Formula  Space group  Case  Method  Remark  Result  expt.
α-BaSnP$_{2}$O$_{8}$  -  -  r2SCAN  -  lowest optical phonon at the zone centre (negative if imaginary) 54.57 cm⁻¹; mean electronic relative permittivity 2.782; long-wavelength refractive index (mean over directions) 1.668  -
wurtzite zinc selenide  -  -  GW (G₀W₀@PBE)  -  computed band gap 2.42 eV  band gap 2.8 eV (wurtzite)
RhCo  R-3m  -  PBEsol  -  density of states within about 0.4 eV of the Fermi level 1.454 states/eV per atom; largest spin moment on one atom 1.734 μB  -
MoSSe  -  sheet  PBE  doubtful  electron affinity 4.49 eV  -
antiperovskite Fe$_{3}$AlC  -  -  PBE  doubtful: it includes the strain energy of another functional's geometry  energy of formation -0.14 eV/atom  -
Bi$_{4}$O$_{3}$S$_{3}$  P2/m  -  r2SCAN  doubtful  hole mass (harmonic mean over directions) 0.283 m_e  -
Y2CrSbO7  Imma  -  r2SCAN  -  net moment 0.27 μB/atom  Y2CrSbO7 (pyrochlore, Cr/Sb disordered, Fd-3m): saturation moment per atom 0.2355 μB (powder, in a saturating field, SQUID magnetometry)
boron nitride  Fmm2  +1.5% biaxial strain in the (010) plane  r²SCAN+rVV10  -  lowest optical phonon at the zone centre (negative if imaginary) 770.5 cm⁻¹  -
NbW  Cmmm  -  LDA  -  density of states within about 0.4 eV of the Fermi level 0.694 states/eV per atom  -
BiSbTe$_{3}$  -  two-dimensional structure, +4.5% biaxial strain in its plane  SevenNet-0 (machine-learned potential)  -  energy relative to the unstrained cell 16.50 meV/atom; mean in-plane stress, positive in tension 1.770 N/m  -
K2Li2AsBr  R3m  -  PET-MAD-S 1.6 (machine-learned potential)  -  energy of formation -0.90 eV/atom  -
NaCl-type magnesium selenide  -  -  PET-OMat-S (machine-learned potential)  -  bulk modulus 63 GPa  bulk modulus 62.8 GPa (powder, energy-dispersive X-ray diffraction under pressure)